First-principles data

As measured, unstrained SnO2 (P42/mnm) has a volume of 11.97 Å³/atom (diffraction). anatase-type stannic oxide (-1.2% biaxial strain parallel to (001)) was studied in r²SCAN, where its mean atomic volume equals 13.5 Å^3/atom.

Within LDA, rock salt lithium chloride [Fm-3m, #225] is found to have a hole eff. mass (directional harmonic avg.) of 1.215 m_e.

the Mg-Pt-Cd compound Mg2PtCd [P63/mmc, #194] was studied in GGA-PBEsol, where its near-Fermi-level density of states (DOS, window half-width ≈ 0.2 eV) equals 0.470 states/eV per atom.

Within MACE-MPA-0+D3(BJ) (machine-learned potential), LuInAl2O6 [Cm] is found to have an E_f of -3.01 eV/atom.

Within GFN1-xTB (tight binding), Sn [P63/mmc] is found to have a lowest optical-branch frequency at the BZ center (negative for an imaginary mode) of 24.46 1/cm.

ordered W0.5Mo0.5 [Cmmm, #65] (+2% (010) biaxial strain, out-of-plane dimension fixed) was studied in PW91, where its near-Fermi-level density of states (DOS, window half-width ≈ 0.2 eV) equals 0.563 states/eV per atom and its mean Fermi speed equals 7.362 10⁵ m/s.

SrCuNiAs2 (strontium copper nickel arsenide) [I-4m2, #119] was studied in SevenNet-0 (machine-learned potential), where its mean atomic volume equals 18.9 Å^3/atom.

Within GFN1-xTB (tight binding), TaNb3S8 [P-6m2] is found to have a mean atomic volume of 16.4 Å^3/atom.

Within GGA-PBEsol, SnHfGa2Cu2O8 [Imm2, #44] (with the lattice vectors of Cu2In2HfSnO8) is found to have a magnetic moment of 0.03 μB per atom.

Within PBE+D4, CuAlCl4 (cuprous aluminum chloride) [P2/m, #10] (under uniaxial strain of +1.2% in the [100] direction) (remark: doubtful) is found to have a hole eff. mass (directional harmonic avg.) of 4.429 m_e.

Within r²SCAN, the Tl-Bi compound TlBi2 [P6/mmm, #191] (remark: without LO-TO splitting) is found to have a maximum zone-center phonon frequency (no LO-TO splitting) of 68 1/cm.

SrCaRuO4 (strontium calcium ruthenium oxide) [I4mm, #107] was studied in vdW-DF-cx, where its calculated band gap Eg equals 0.00 eV.

Within PET-MAD-S 1.6 (machine-learned potential), the Sr-Sn compound SrSn2 [P4332, #212] is found to have a longitudinal wave speed cL in a polycrystal of 2.923 km/s, a speed of sound (shear waves, polycrystal) of 0.990 km/s and a Debye temperature from elastic constants of 102.8 K.

Within PET-OMAD-S (machine-learned potential), GaAl2Sb3 (gallium aluminum antimonide) [P3m1, #156] is found to have a mean atomic volume of 28.9 Å^3/atom.

CrZrCSi [R3m, #160] was studied in GGA-PBEsol, where its near-Fermi-level density of states (DOS, window half-width ≈ 0.2 eV) equals 0.639 states/eV per atom and its mean Fermi speed equals 2.093 10⁵ m/s.

Y2NiAlO6 (yttrium nickel aluminum oxide) [R-3, #148] was studied in SevenNet-0 (machine-learned potential), where its mean atomic volume equals 10.8 Å^3/atom.